- PbB2GeO6 [R-3]: HSE06@PBE theoretical direct gap Eg,dir 5.760 eV
- zincblende AlP, (001)-plane biaxial strain: +2%: r2SCAN strain energy Es 6.706 meV/atom, half-trace of the in-plane stress tensor (compression negative) 2.633 GPa
- ZrHfN2 [P4/mmm], on the lattice of ZrTiN2: PBEsol average nearest-neighbour interatomic distance 2.199 angstrom, avg. NN distance at the Hf site (6 neighbors) 2.203 angstrom
- Ge2SiN4 [P21/m], +3% uniaxial strain along [001], other dimensions held: PBE uniaxial stress (tension positive) 9.131 GPa
- WMoO6 [P21/m], -1.5% uniaxial strain along [001]: PBE atomic volume 14.3 Å³ per atom
- GeBi2Sb2I2 [R-3m], under biaxial strain of -2.4% in the (0001) plane, other dimensions fixed: rev-vdW-DF2 strain energy Es 10.65 meV/atom, half-trace of the in-plane stress tensor (compression negative) -2.177 GPa
- D019 Ti3Sn: r2SCAN theoretical VBM–CBM gap 0.00 eV
- HfMoN2 [P3m1], in the TiMoN2 lattice: RPBE DOS within ~0.2 eV of EF 0.365 states/eV per atom, average band velocity magnitude at EF 2.432 10⁵ m/s
- WO2 [Fm-3m], under an applied pressure of 6 GPa: PBEsol lowest optical-branch frequency at the BZ center (negative for an imaginary mode) -141.6 cm^-1
- Fe2CoZn [P4/mmm], in the Fe2CoAl lattice: PBE DOS within ~0.2 eV of EF 0.577 states/eV per atom, average band velocity magnitude at EF 3.382 10⁵ m/s, near-EF spin polarization -49.87 %, modulus of rigidity (Hill average) 60.71 GPa, Young's modulus E in the Hill approximation 162.4 GPa, elastic modulus C11 193.3 GPa
- YBa2TaO6 [P4/mmm], under an applied pressure of 12 GPa: LDA atomic volume 13.8 Å³ per atom
- 1T-HfSe2: GW (G0W0 from PBE) theoretical VBM–CBM gap 0.94 eV [experimental value: band gap 1.13 eV (1T octahedral layered)]